rhombohedral In$_6$AlAs$_6$Sb [R3m], at 2 GPa by GGA-PBEsol (remark: without LO-TO splitting) -> top zone-centre optical mode 355 1/cm
trigonal LaCuS$_2$ [P3m1], at 3 GPa by r2SCAN+D3(BJ) (remark: without LO-TO splitting) -> top zone-centre optical mode 350 1/cm
trigonal InAlPAs [P3m1], at 2 GPa by GGA-PBEsol (remark: without LO-TO splitting) -> top zone-centre optical mode 421 1/cm
hexagonal TaNb$_2$C [P6$_3$/mmc] by GGA-PBEsol (remark: without LO-TO splitting) -> top zone-centre optical mode 650 1/cm
tetragonal NaHg$_2$AlS$_4$ [I$\bar{4}$2m] by PET-OMat-S+D3(BJ) (machine-learned potential) (remark: without LO-TO splitting) -> top zone-centre optical mode 447 1/cm
orthorhombic MoSbAs [Cmc2$_1$] by r2SCAN meta-GGA (remark: without LO-TO splitting) -> top zone-centre optical mode 252 1/cm
hexagonal InGaO$_3$, -0.75% uniaxial strain along [11-20] by GGA-PBEsol (remark: without LO-TO splitting) -> top zone-centre optical mode 650 1/cm
monoclinic CdNb$_2$O$_6$ [C2/m] by r2SCAN meta-GGA (remark: without LO-TO splitting) -> top zone-centre optical mode 851 1/cm
tetragonal VPt [P4/mmm] by GGA-PBEsol (remark: without LO-TO splitting) -> top zone-centre optical mode 232 1/cm
M-YTaO$_4$ [C2/c] by MACE-MPA-0 (machine-learned potential) (remark: without LO-TO splitting) -> top zone-centre optical mode 781 1/cm [experimental value: highest zone-centre phonon 825 cm⁻¹ (powder, Raman at room temperature)]
tetragonal Au$_2$ZnSiTe$_4$ [I$\bar{4}$] by PET-OMAD-S (machine-learned potential) (remark: without LO-TO splitting) -> top zone-centre optical mode 323 1/cm
tetragonal Rb$_2$SrSnTe$_4$ [I$\bar{4}$2m] by r2SCAN meta-GGA (remark: without LO-TO splitting) -> top zone-centre optical mode 179 1/cm
monoclinic B$_4$N$_2$AsP [Pm], at 1.5 GPa by GGA-PBEsol (remark: without LO-TO splitting) -> top zone-centre optical mode 1019 1/cm
tetragonal PtCu$_2$Al [I$\bar{4}$m2] by HSE06 hybrid DFT (remark: without LO-TO splitting) -> top zone-centre optical mode 276 1/cm
SrSnS2 [Pm] by GGA-PBEsol (remark: without LO-TO splitting) -> top zone-centre optical mode 225 1/cm
cubic Pd$_7$Cd [Fm$\bar{3}$m], +2.4% uniaxial strain along [110] by r2SCAN meta-GGA (remark: without LO-TO splitting) -> top zone-centre optical mode 218 1/cm
LaReSi2 [Cmcm], on the lattice of LaMnSi2 by SevenNet-0 (machine-learned potential) (remark: without LO-TO splitting) -> top zone-centre optical mode 339 1/cm
monoclinic Na$_2$Hf$_2$O$_5$ [C2/m] by GGA-PBEsol (remark: without LO-TO splitting) -> top zone-centre optical mode 805 1/cm
trigonal NbTi$_3$Sb$_2$P$_2$ [P3m1], +3% uniaxial strain along [0001] by GGA-PBEsol (remark: without LO-TO splitting) -> top zone-centre optical mode 427 1/cm
rhombohedral WSSe [R3m] by SevenNet-0+D3(BJ) (machine-learned potential) (remark: without LO-TO splitting) -> top zone-centre optical mode 398 1/cm [experimental value: WSSe (Janus 2H-type monolayer, P3m1): highest zone-centre phonon 423 cm⁻¹ (monolayer, 10 K, Raman)]
CdHgZn2Se4 [P-42m], on the lattice of CdHgZn2S4 by r2SCAN meta-GGA (remark: without LO-TO splitting) -> top zone-centre optical mode 263 1/cm
CsCl-type RhIn [Pm-3m] by SevenNet-0 (machine-learned potential) (remark: without LO-TO splitting) -> top zone-centre optical mode 149 1/cm
rhombohedral Be$_2$Zn$_3$SSe$_4$ [R3m] by GGA-PBEsol (remark: without LO-TO splitting) -> top zone-centre optical mode 546 1/cm
cubic MgTaRh$_2$ [Fm$\bar{3}$m] by HSE06 hybrid DFT (remark: without LO-TO splitting) -> top zone-centre optical mode 318 1/cm
triclinic ZnIn$_3$BiTe$_4$ [P1] by r2SCAN meta-GGA (remark: without LO-TO splitting) -> top zone-centre optical mode 180 1/cm
tetragonal AlAs [P4$_2$/mnm] by PET-OMat-S (machine-learned potential) (remark: without LO-TO splitting) -> top zone-centre optical mode 367 1/cm [experimental value: AlAs (zinc blende, F-43m): highest zone-centre phonon 363 cm⁻¹ (Raman)]
orthorhombic Be$_2$HgSSe$_2$ [Cmc2$_1$] by GGA-PBEsol (remark: without LO-TO splitting) -> top zone-centre optical mode 541 1/cm
rhombohedral Pt$_2$Au$_3$ [R$\bar{3}$m] by EAM (force field) (remark: without LO-TO splitting) -> top zone-centre optical mode 153 1/cm
orthorhombic RuPt$_3$ [Cmmm] by PET-MAD-S 1.6 (machine-learned potential) (remark: without LO-TO splitting) -> top zone-centre optical mode 209 1/cm
hexagonal Ru$_5$Ni [P$\bar{6}$m2], +3.6% uniaxial strain along [1-100], other dimensions held by GGA-PBEsol (remark: without LO-TO splitting) -> top zone-centre optical mode 262 1/cm
tetragonal BaZnGa$_2$Al [I$\bar{4}$m2], +2% uniaxial strain along [001], other dimensions held by r2SCAN meta-GGA (remark: without LO-TO splitting) -> top zone-centre optical mode 249 1/cm
trigonal La$_2$Ag$_2$SiGa [P3m1] by PET-OMat-S (machine-learned potential) (remark: without LO-TO splitting) -> top zone-centre optical mode 244 1/cm